1. MgZnO2 in Pna21, pair: Mg Zn: PET-MAD, in a cluster expansion on structures that the potential relaxed and DFT didn't antisite concentration at 1000 K from a cluster expansion fitted to a machine-learned potential 50 %, E_ord (MLIP-CE) 0.0 meV per atom
2. La₅Te₅S₂(001) surface in C2/m: r2SCAN+rVV10 surface formation energy 0.7 J/m²
3. Hf₃MnIr₂ in Cmmm: DFT-r2SCAN G-modulus 95 GPa, elastic modulus (E) 248 GPa
4. HfSn₂ in P6₂22: r2SCAN+rVV10 net spin moment 0.0 μB per atom
5. Li₃SbO₄ in I-43m: DFT-r2SCAN highest zone-centre vibrational wavenumber excluding the longitudinal-optical (LO) shift 768 cm⁻¹, position of the strongest Raman peak between 700 and 1400 cm⁻¹ 768 cm⁻¹, Raman scattering efficiency of the strongest peak in the 700–1400 cm⁻¹ range 236.8 10⁻⁹ per cm and steradian, Raman area ratio A_peak/A_total (strongest peak within 700–1400 cm⁻¹ over full spectrum) 46 %, differential Raman cross-section per unit volume summed over all non-LO lines between 700 and 1400 cm⁻¹ 271.3 10⁻⁹ per cm and steradian
6. Cu3MgV4O14 in P1: r2SCAN+U V/N 13 Å^3/atom
7. Sr₃AlSb₃ in Cmce: r2SCAN+rVV10 crystal density 4.56 g cm⁻³, E_hull (compound itself excluded from the hull) -25 meV per atom, cohesive energy per atom 3.63 eV/atom; vs measured: density 4.58 g/cm³ (theoretical density from unit cell)
8. ordered InSb₀.₇₅As₀.₂₅ in I-42m: r2SCAN+rVV10 (remark: without scattering by electrons) a-axis lattice thermal conductivity at 300 K (r2SCAN, phonon BTE) 11.47 W/(m·K), κL along b at 300 K (r2SCAN, phonon BTE) 11.47 W/(m·K), lattice thermal conductivity along the c axis at 300 K (BTE, r2SCAN) 10.44 W/(m·K), directionally averaged lattice thermal conductivity κl at 300 K for a monoisotopic composition (Peierls–Boltzmann equation, r2SCAN) 11.15 W/(m·K), lattice contribution to the thermal conductivity at 300 K, maximized over direction (Boltzmann equation, r2SCAN functional) 11.47 W/(m·K)
9. K2TeS2 in Cmc21: DD-RSH-CAM with spin-orbit coupling calculated lowest direct band-to-band transition energy minus band gap in DD-RSH-CAM 0.11 eV
10. CuZn₂GaS₄ in I-4: DFT-HSE06 V/N 19 Å^3/atom; vs measured: CuZn2GaS4 (I-42m): volume 19.03 Å³/atom (299 K, diffraction)
11. BiIn₄Te₃ in Pm-3m: r2SCAN+rVV10 V/N 30 Å^3/atom
12. MgHgTe2 in R3m: AMSET without the carriers' screening of phonons (r2SCAN's bands fitted to HSE06's, with spin-orbit coupling) AMSET-calculated electron mobility μe at 600 K 250 cm²/Vs, (S²σ)_max (n-type, T = 600 K, AMSET) 3.6 μW/(cm K²), AMSET-predicted Seebeck coefficient α at 600 K for 10¹⁹ cm⁻³ electron doping -112 μV/K, zT_max (n-type, 600 K, assumed κ_lat) 0.19, μe (AMSET, 600 K, second-best axis) 297 cm²/Vs, polar optical phonon scattering rate of electrons in the pure crystal at 600 K 70.3 per ps
13. alpha-Hf₂O(PO₄)₂ in C2/m: Boltzmann equation in the hybrid HSE06 coherence fraction κC/κL at 300 K (HSE06, BTE) 4.21 %, highest-to-lowest directional ratio of lattice thermal conductivity κl at 300 K obtained by solving the BTE with HSE06 2.95, lowest directional lattice thermal conductivity at 300 K from the Boltzmann transport equation with HSE06 3.46 W/(m·K), mean relative phonon linewidth at 300 K (BTE, HSE06) 1.66 %, average lattice thermal conductivity at 300 K (HSE06) 6.71 W/(m·K)
14. Ba3Pd6In5 in Immm: anisotropic Eliashberg theory in r2SCAN anisotropic Eliashberg Tc (r2SCAN, with any spin-orbit correction) 0.9 K
15. Co₃Ni₁₃ in Im-3m: r2SCAN+rVV10 formation energy from the elements 0.0 eV/atom
16. Mg₈ZnN₆ in P6₃/mcm: DFT-r2SCAN a-axis lattice thermal conductivity at 300 K (r2SCAN, phonon BTE) 6.09 W/(m·K), κL along b at 300 K (r2SCAN, phonon BTE) 6.09 W/(m·K), lattice thermal conductivity along the c axis at 300 K (BTE, r2SCAN) 8.66 W/(m·K), MFP below which phonons contribute 50% of κ_lat at 300 K (r²SCAN, BTE) 44.8 nm, directionally averaged lattice thermal conductivity κl at 300 K for a monoisotopic composition (Peierls–Boltzmann equation, r2SCAN) 7.13 W/(m·K), four-phonon scattering fraction for heat-carrying modes at 300 K from the Boltzmann transport equation with r2SCAN 4.1 %
17. CrV₂Te₄ in C2/m: DFT-r2SCAN V/N 25 Å^3/atom
18. Cu2BeSnS4 in I-42m: DFT-r2SCAN K0 82 GPa
19. Ba₃ZnAl₄ in P6₃mc: DFT-r2SCAN net spin moment 0.0 μB per atom
20. Li₃La₂Ni₂ in Cmmm: isotropic Eliashberg theory in PBEsol isotropic Eliashberg Tc 1.6 K
21. Sr3LaFe2Ta2O12 in P1: DFT-r2SCAN formation energy from the elements -3.0 eV/atom
22. Sr₃SiO₅ in P6₃mc: DFT-r2SCAN K0 90 GPa
23. Tl₂Cu₂SnTe₄(120) surface in Fmm2: DFT-r2SCAN surface formation energy 0.2 J/m²
24. Bi₂Se₂S in Pnma: r2SCAN+rVV10 G-modulus 15 GPa, elastic modulus (E) 40 GPa
25. Sc₄V₂O₉ in P-3c1: DFT-HSE06 calculated minimum vertical gap between the valence and conduction bands 2.62 eV
26. Ba₂PtGe₃ in P6/mmm: DFT-r2SCAN net spin moment 0.0 μB per atom
27. Mo₂AlC MAX phase: linear response in r2SCAN electron-phonon coupling constant λ 0.38
28. In₃Sb₂Te in Immm: r2SCAN+rVV10 G-modulus 28 GPa, elastic modulus (E) 73 GPa
29. ordered NaSb₀.₅As₂P₀.₅ in I-4: r2SCAN+rVV10 formation energy from the elements -0.1 eV/atom
30. CsCd₂Br₅ in P2₁/m: DFT-r2SCAN ε∞ 3.62
31. YNi₃Si₂(211) surface in Imma, no spin: DFT-r2SCAN electron work function 4.3 eV
32. gamma-LiFeO₂: PBEsol, on the structure from r2SCAN+U PBEsol high-frequency dielectric constant 14.58